tetragonal TiMo5N6 (No. 139) by r2SCAN → calculated band gap 0.00 eV
rhombohedral Au3Sn3Bi(0001) surface (No. 148), 12.1 Å thick by PBEsol → calculated band gap 0.00 eV
Ba3Al2GeSi, (100) film, about 11 Å thick (on the ordered crystal's own axes), with Mg for the outermost Al by PBEsol → calculated band gap 0.00 eV
rutile-type zirconia by HSE06 → calculated band gap 5.26 eV; vs experimental value: ZrO2 (phase not stated): band gap = 5.8 eV (gate oxide)
TaPd6Cu5, (010) surface slab, ~12 Å slab cut parallel to {110} of the tetragonal parent structure, with Ni occupying the outermost Cu sites by HSE06 → calculated band gap 0.00 eV
tetragonal YScGa(100) surface (No. 129), 12.7 Å thick by HSEsol → calculated band gap 0.00 eV
Ruddlesden-Popper strontium orthotitanate(001) surface, 6.3 Å thick by HSEsol → calculated band gap 3.42 eV; vs experimental value: bulk Sr2TiO4 (I4/mmm): band gap = 3.5 eV (powder, UV-Vis against BaSO4)
tetragonal PtAuSn4 (No. 123) by PBEsol → calculated band gap 0.00 eV